Computed values

GGA-PBEsol predicts that the Ti-Nb-Ir compound Ti₄Nb₄Ir (I4/mmm) has a volume of 16.4 Å³ per atom.
SevenNet-l3i5 (machine-learned potential) gives the iron cobalt platinum oxide FeCoPt₂O₆ (Cmmm) a volume of 10.9 Å³ per atom.
r²SCAN gives the rubidium sodium phosphide RbNa₂P (Pmmn) a volume of 30.0 Å³ per atom.
GGA-PBEsol gives ordered PbSnSe₀.₅S₀.₅Te (Pmm2) a volume of 29.3 Å³ per atom.
HSE06 predicts that the francium copper silver antimonide Fr₃CuAg₂Sb₂ (C2/m) has a volume of 39.4 Å³ per atom.
r²SCAN predicts that the Co-Fe-Pt-Ni compound CoFePtNi (P2/m) has a volume of 12.4 Å³ per atom.
PET-OMat-S (machine-learned potential) predicts that the Ba-Pt compound BaPt₃ (R-3m) has a volume of 25.3 Å³ per atom.
r2SCAN+rVV10 gives silicon (Si) (P2₁/m) a volume of 20.6 Å³ per atom. Measurements on Si (Fd-3m) find a volume of 20.02 Å³/atom (diffraction).
r²SCAN gives ordered Hf₁.₅Zr₁.₅ZnO (Cm) a volume of 16.5 Å³ per atom.
HSE06 gives MgGePAs (I2₁2₁2₁) a volume of 23.2 Å³ per atom.
PET-OMat-S (machine-learned potential) predicts that the Nb-Cr-Sn compound Nb₂Cr₆Sn (Immm) has a volume of 14.1 Å³ per atom.
r²SCAN predicts that La₄FeRuRh₂Ge₈ (Cm) has a volume of 20.2 Å³ per atom.